Calculated properties

MoNb [Cmmm] by rVV10 -> cell volume per atom 17 Å³ per atom
metallic silver [Fm3̄m] by PBE+rVV10L -> average DOS within approximately ±0.2 eV of the Fermi level 0.270 states/eV per atom, average vF 14.04 10⁵ m/s, arithmetic mean of the Voigt and Reuss shear moduli 30.91 GPa, E_Hill 84.19 GPa, elastic constant C11 123.3 GPa, elastic constant C12 90.59 GPa [expt.: shear modulus 30.3 GPa (293 K, isotropic aggregate), Young's modulus 78 GPa, C11 124 GPa (A1, single crystal, 298 K, adiabatic), C12 89.4 GPa (single crystal)]
ilmenite-type calcium metastannate, pressurized to 9 GPa by PBEsol -> a 5.436 Å, unit-cell parameter c 14.74 Å, density ρ 5.462 g/cm^3, mean distance to the closest neighbouring atom 2.071 Å, min. O–1NN distance 2.032 Å, distance from oxygen to the furthest atom in its first coordination sphere 2.376 Å [expt.: CaSnO3 (R-3) at ambient pressure: a = 5.487, c = 15.287 Å (diffraction); CaSnO3 (perovskite type, Pnma) at ambient pressure: density 5.572 g/cm³ (X-ray cell volume)]
ZnK₆Te₄ [P6₃mc], biaxially strained by +2% in the (0001) plane, cell otherwise fixed by PBE -> mean distance to the closest neighbouring atom 3.208 Å, min. Zn–1NN distance 2.762 Å, distance from zinc to the furthest atom in its first coordination sphere 2.783 Å
Hg₄SSeTe₂ [Pm] by PBE -> cell volume per atom 33 Å³ per atom
zinc-blende CdS [F-43m], -0.75% biaxial strain in the (111) plane by PBEsol0 -> calculated minimum vertical band gap 2.678 eV [expt.: unstrained CdS (F-43m): band gap 2.5 eV]
Zr₂HfS₆ [Immm] by LDA -> cell volume per atom 19 Å³ per atom
AlCu₂ScO₄ [P3̄m1] by PBE -> effective mass of electrons 0.58 m_0
Bi₄SrBaO₁₂ [P2/m] by HSE06@PBE -> calculated band gap 2.5 eV
CuRhCs₄C₄ [P3̄m1], (112̄0) plane strained biaxially by +3% by PBEsol (remark: doubtful) -> harmonic average of the effective mass of holes over crystal directions 3.226 m_0, strain energy Es 19.01 meV/atom
novgorodovaite (CaCH₂O₃Cl), (001) plane strained biaxially by +1% by PBEsol -> strain energy Es 0.816 meV/atom, avg. in-plane stress (+ = tension) 1.394 GPa
Hf₂Li₆O₇ [C2/c], (001) plane strained biaxially by +1.5% by PET-OMat-S (machine-learned potential) -> strain energy Es 3.754 meV/atom, avg. in-plane stress (+ = tension) 3.785 GPa
NaCrS2 [P-3m1] by LDA+U -> maximum atom-resolved spin moment 2.958 μB [expt.: NaCrS2 (R-3m): ordered moment 2.48 μB (for Cr, powder neutron diffraction)]
V₂NbTaO₁₀ [Pm] by AM05 -> harmonic average of the effective mass of holes over crystal directions 2.425 m_0
TiFeLiO₄ [C2] by PBE+U -> maximum atom-resolved spin moment 4.072 μB
HfZrCrN₃ [P3m1], keeping the CrTiHfN₃ lattice by PBEsol -> average DOS within approximately ±0.4 eV of the Fermi level 0.264 states/eV per atom, maximum atom-resolved spin moment 1.673 μB
ordered In₀.₆Al₀.₄P [I4̄m2], (001) plane strained biaxially by +2% by GFN1-xTB (tight binding) -> strain energy Es 4.572 meV/atom, avg. in-plane stress (+ = tension) 1.486 GPa
Zr₅C₂N₃ [C2/m], +0.75% axial strain in the [100] direction by SevenNet-0 (machine-learned potential) -> cell volume per atom 13 Å³ per atom
Cd₄SSeTe₂ [Pm], pressurized to 0.5 GPa by PBE (remark: doubtful: the gap is so narrow that the bands may be crossed or inverted) -> calculated band gap 0.1 eV
MoSSe [P6̄m2] by LDA (remark: doubtful) -> effective mass of electrons 0.63 m_0
rock-salt strontium monosulfide by PBE -> calculated band gap 2.5 eV [expt.: band gap 4.1 eV]
Pb₂Zn₂Ca [P4/nmm] by r2SCAN -> average DOS within approximately ±0.2 eV of the Fermi level 0.252 states/eV per atom
Al₄GaNiMn₂ [Pmmm] by PBEsol -> average DOS within approximately ±0.2 eV of the Fermi level 0.482 states/eV per atom, electron spin polarization in an energy window around EF -18.28 %, maximum atom-resolved spin moment 2.504 μB
Ca3SrS [Pm-3m] by WC (remark: doubtful: it includes the strain energy of another functional's geometry) -> heat of formation -0.7 eV atom⁻¹
Sn₂SiGe₇C₁₀ [C2], strained +2.25% in shear between [100] and [001] by PBE -> mean distance to the closest neighbouring atom 1.998 Å, min. Ge–1NN distance 1.992 Å, distance from germanium to the furthest atom in its first coordination sphere 2.037 Å
Al₃As₂Sb [I4̄m2] by PBEsol -> elastic constant C13 49.11 GPa, elastic constant C33 95.03 GPa, elastic constant C44 44.58 GPa, Poisson's ratio from the Hill-averaged bulk and shear moduli 0.272, Vickers hardness HV from an empirical formula 5.275 GPa, speed of sound (longitudinal, polycrystalline) 5.340 km/s
ordered WSe₁.₅Te₀.₅ [Pmm2] by HSEsol (remark: doubtful: it includes the strain energy of another functional's geometry) -> total energy with respect to the Pmn21-ordered phase 0.720 meV/atom
Hf₂P₃I₃ [Pm], (001) plane strained biaxially by -0.8% by PBE+D3(BJ) -> calculated band gap 0.0 eV
Cu₇Ni [Fm3̄m] by WC -> cell volume per atom 11 Å³ per atom
InAl3As4 [P-43m], +2.25% uniaxial strain along [001] by PBE (remark: doubtful) -> static dielectric constant 13
lithium aluminium oxide [R3m], pressurized to 4.5 GPa by PBE+D3(BJ) -> calculated minimum vertical band gap 5.937 eV
scandium orthoaluminate [C2/m], (001) plane strained biaxially by -2.25% by PBEsol -> harmonic average of the effective mass of holes over crystal directions 1.957 m_0